compound & space group & system & lab value & functional & remark & result \\
\hline
cubic Sr2P(001) surface & #227 & 6.2 Å thick & - & r²SCAN & - & avg. NN distance rNN 2.951 angstrom; geometric slab thickness excluding atomic radii 3.178 angstrom; separation of the closest pair of atoms 2.928 angstrom \\
Fe3CoPt2Ni2 & Pmmm & neutral Ni vacancy (next to 8 Fe and 4 Pt), 32-atom cell & - & GAM & - & average DOS within approximately ±0.4 eV of the Fermi level 0.799 states/eV per atom; spin polarization P close to the Fermi level -67.89 %; total spin moment ms of the cell 52.18 μB; highest spin moment of any atom 3.102 μB \\
hexagonal diamond silicon & #194 & Nb(Si) defect, substituted fraction x = 1/36 & undoped Si (4-layer polytype, P63/mmc): band gap 1.2 eV (optical transmission) & r²SCAN0 & - & calculated widest gap in the density of states around EF 0.743 eV; calculated energy gap between occupied and unoccupied states 0.000 eV; total spin moment ms of the cell 1 μB; highest spin moment of any atom 0.671 μB \\
ScTiCu4Al2 & I41/amd & (110) surface, 4.3 Å film & - & r²SCAN & - & surface energy σ 1.8 J m-2 \\
rhombohedral Al3Cu3Ag & #160 & Sn(Al) defect (next to 3 Ag and 9 Al), with 8.33% tin & - & r²SCAN & - & average DOS within approximately ±0.4 eV of the Fermi level 0.287 states/eV per atom \\
cubic Al16Rh7Ti6 & #225 & Cu(Rh) defect (site 1 of 2), substituted fraction x = 1/7 & - & MACE-MPA-0 (machine-learned potential) & - & substitution energy 1.8 eV \\
tetragonal Ga2Cu4Y & #139 & - & - & r²SCAN & doubtful & optical reflectivity at a wavelength of 589 nm 52.87 %; real part of the complex refractive index at 589 nm 3.391 \\
trigonal PtSrBa(11-20) surface & #156 & 4.4 Å thick & - & GGA-PBEsol & doubtful: this method may have relaxed the cell to another structure than the given one & average DOS within approximately ±0.2 eV of the Fermi level 0.689 states/eV per atom \\
rhombohedral Al4CdSb4S & #160 & Se(Sb) defect (site 3 of 4), substituted fraction x = 1/16 & - & MGGAC & doubtful: the moment doesn't fit the electron count, so bands are partly filled on this k-mesh & total spin moment ms of the cell 0.668 μB; highest spin moment of any atom 0.026 μB \\
orthorhombic Al3Nb4 & #65 & - & - & HSE & - & average DOS within approximately ±0.4 eV of the Fermi level 0.617 states/eV per atom \\
tetragonal Co2YP2 & #129 & Zn(Co) defect (4-fold site), substituted fraction x = 1/16 & - & r²SCAN & - & average DOS within approximately ±0.4 eV of the Fermi level 0.422 states/eV per atom; spin polarization P close to the Fermi level -7.17 %; highest spin moment of any atom 0.853 μB \\
trigonal Al2Ga3SbN3As3(10-10) surface & #157 & 15.4 Å thick & - & GGA-PBEsol & - & electron affinity 4.2 eV \\
CuZnBi & - & sheet & - & MS-PBEl & - & WF 3.9 eV \\
rhombohedral CuCaF6 & #148 & H(i) (q = 0) defect, calculated in a cell of 32 atoms & - & HSE & - & average DOS within approximately ±0.4 eV of the Fermi level 0.188 states/eV per atom; spin polarization P close to the Fermi level 99.79 %; total spin moment ms of the cell 5 μB; highest spin moment of any atom 1.150 μB \\
tetragonal Au2Nb5 & #139 & Nb(Au) (q = 0) defect, calculated in a cell of 35 atoms & - & GGA-PBEsol & - & average DOS within approximately ±0.4 eV of the Fermi level 0.918 states/eV per atom \\
monoclinic ordered Sn0.5Ge0.5SSe & #8 & two-dimensional crystal, thickness of 4 layers & - & HSE06+D3 & - & avg. NN distance rNN 2.492 angstrom; thickness between the outermost atoms 21.57 angstrom; average interlayer spacing 6.201 angstrom \\
rhombohedral CuIrMg2O6 & #146 & V(Cu) (q = 0) defect, calculated in a cell of 40 atoms & - & PBEsol+DMFT & - & largest long-lived d-shell local moment in the paramagnetic state 0.261 μB; highest instantaneous on-site magnetic moment of the d electrons 0.913 μB \\
Al4HfZr2C6 & R3m & Cd substituting for Al (site 2 of 4), 1 in 16 & - & optB88-vdW & doubtful: it includes the strain energy of another functional's geometry & substitution energy 3.7 eV \\
orthorhombic ordered Ga0.8Al0.2P0.2Sb0.8 & #44 & - & - & r²SCAN & doubtful & electron effective mass m* 0.06 m_e \\
tetragonal SnHf5Sb2(101) surface & #140 & 5.0 Å thick & - & vdW-DF-C09 & - & WF 4.1 eV \\
tetragonal Sc2As(101) surface & #129 & 13.9 Å thick & - & HSE & - & average DOS within approximately ±0.2 eV of the Fermi level 0.627 states/eV per atom \\
L21 Co2MnSi & - & Re(Co) defect, substituted fraction x = 1/16 & - & r²SCAN & doubtful & substitution energy 1.1 eV \\
YAg2In & Fm-3m & - & - & GGA-PBEsol & - & average DOS within approximately ±0.2 eV of the Fermi level 0.344 states/eV per atom; average band velocity magnitude at EF 7.281 10⁵ m/s \\
cubic CuAu & #221 & Cd(Au) defect, substituted fraction x = 1/16 & - & r²SCAN & - & average DOS within approximately ±0.4 eV of the Fermi level 0.271 states/eV per atom \\
Ba4Ag3Cu & Pmm2 & neutral Ba vacancy (next to 5 Ag and 2 Cu), 32-atom cell, from the pure elements & - & r²SCAN & - & ΔEf 1.6 eV \\
In4GaBAs6 & Pm & - & - & r²SCAN & - & formation energy from the elements -0.2 eV atom⁻¹ \\
tetragonal CuNi3La2As4 & #115 & Au(Cu) defect, substituted fraction x = 1/4 & - & r²SCAN & - & average DOS within approximately ±0.4 eV of the Fermi level 0.385 states/eV per atom \\
La2Pd3Zn6 & P-62m & (10-10) surface, 13.2 Å film & - & GGA-PBEsol & - & WF 3.7 eV \\
Zn2AuPd6 & - & slab cut parallel to the (010) plane, ~11 Å thick ({001} of the parent tetragonal lattice), outermost Pd replaced by Pt & - & HISS & - & WF 5.7 eV \\
rhombohedral InSbGeTe4 & #160 & V(Sb) (q = 0) defect, calculated in a cell of 28 atoms & - & r²SCAN+rVV10 & doubtful & total spin moment ms of the cell 0.001 μB; highest spin moment of any atom 0.000 μB \\
monoclinic ordered CaLi4As1.5P0.5 & #6 & - & - & GGA-PBEsol & - & mass density 2.665 g/cc; avg. NN distance rNN 2.604 angstrom; lattice parameter a 7.462 angstrom; lattice parameter b 4.309 angstrom; length of lattice vector c 7.983 angstrom; cell angle beta (conventional cell) 108.2 deg \\
tetragonal ordered Sr0.5Ca2.5Mg2(110) surface & #123 & 11.1 Å thick & - & r²SCAN+SOC & doubtful: it includes the strain energy of another functional's geometry & surface energy σ 0.6 J m-2 \\